First-principles data

compound, symmetry, theory, remark, mean atomic volume [Å³ per atom], experiment
Pt2Mo-type VNi2, Immm, MEAM (force field), doubtful: it relaxed to a cell whose proportions differ from the given one's by over 8%, 12.1, volume 11.57 Å³/atom (diffraction)
Mo2S3Se, P21/m, PET-OMat-S+D3(BJ) (machine-learned potential), -, 18.1, -
Hg4CdS5, I-4m2, PBE, -, 26.8, -
ottemannite tin sesquisulfide, -, PET-OMat-S (machine-learned potential), -, 25.4, volume 23.28 Å³/atom (diffraction)
titanium, Fm-3m, PBE, -, 17.3, Ti (P63/mmc): volume 17.64 Å³/atom (diffraction)
Ag3Ca3P2As, P-62m, WC, -, 19.9, -
Al2In2PAs3, Amm2, PBEsol, -, 24.7, -
Fe2LaP2, I4/mmm, PET-OMat-S (machine-learned potential), -, 15.9, -
TiSiC2, P6_3mc, MACE-MPA-0 (machine-learned potential), -, 11.6, -
beta-Mn2V2O7, C2/m, LDA+U, not the ground state, 12.2, volume 12.85 Å³/atom (diffraction)
Al3InN4, P-43m, r2SCAN, -, 11.6, -
SnSi4GeC4, Cm, optB88-vdW, -, 13.4, -
Ga2PAs, P3m1, SevenNet-0 (machine-learned potential), -, 22.2, -
SiGeO4, P6_3mc, LDA, -, 18.5, -
AlInSb2, R3m, PBE, -, 33.2, -
Rb2CO3, P63/mcm, MACE-MPA-0 (machine-learned potential), -, 17.9, Rb2CO3 (P21/c): volume 17.97 Å³/atom (diffraction)